First-principles data

According to DFT-PBE, zinc-blende GaSb (space group F-43m) (+1% biaxial strain in the (001) plane) (remark: without LO-TO splitting) has a highest zone-center phonon frequency of 208 cm-1. Experimentally, GaSb (F-43m) has a highest zone-centre phonon of 226 cm⁻¹ (by Raman scattering, on a bulk sample).

At the DFT-PBE level, Ga3AlP3As (space group Amm2) (+2.4% uniaxial strain along [100]) shows an energy relative to the unstrained cell of 4.502 meV/atom and a uniaxial stress, positive in tension of 2.791 GPa.

At the DFT-r2SCAN level, ScTiN2 (space group P4/mmm, no. 123) (at a pressure of 5 GPa) shows a change in volume of -1.915 %.

According to PET-OMat-S (machine-learned potential), antiperovskite Cr3GaN has a volume of 11 Å³/atom.

At the DFT-PBE level, CdMnS2 (space group R-3m) shows a formation energy of -0.5 eV/atom.

According to DFT-PBE, W7Mo (space group P-4m2) (+1.6% uniaxial strain along [001]) has a mean transverse strain of -0.308 %.

At the PET-OMat-S (machine-learned potential) level, cubic spinel germanium nitride shows a volume of 10 Å³/atom.

At the PBE0@PBE level, CdZn2Se3 (space group P3m1) (+0.5% uniaxial strain along [11-20]) shows a calculated band gap of 2.4 eV.

At the WC level, WO3 (space group P4/nmm) (+1.5% shear strain between [001] and [110]) (remark: doubtful) shows a hole mass (harmonic mean over directions) of 1.683 m_e.

According to DFT-r2SCAN, GeSc2Se2Te2 (space group I-4m2, no. 119) ((001) in-plane biaxial strain of -1.2%) has a hole mass (harmonic mean over directions) of 0.190 m_e, an energy relative to the unstrained cell of 3.775 meV/atom and a mean in-plane stress, positive in tension of -1.909 GPa.

According to PET-OMat-S (machine-learned potential), Ag3In5 (space group Amm2) has a lowest optical phonon at the zone centre (negative if imaginary) of 23.07 cm⁻¹.

According to DFT (LDA), InAlPAs (space group Pm, no. 6) (cell parameters taken from InAlPSb) has a hole mass (harmonic mean over directions) of 0.084 m_e.

According to DFT-PBE, tetragonal pentatantalum trisilicide (under biaxial strain of +1% in the (001) plane, other dimensions fixed) has a calculated band gap of 0.0 eV. When unstrained Ta5Si3 (I4/mcm) is measured, the band gap is 0 eV (metallic, no gap).

At the HSE06@PBE level, Na2WO4 (space group Fd-3m) shows a calculated band gap of 6.5 eV.

According to DFT (LDA), WSSe (space group P-6m2, no. 187) has a volume of 18 Å³/atom.

According to LAK, Ru3Ir (space group Pmm2) (remark: doubtful) has a mean Fermi velocity of 5.332 10⁵ m/s.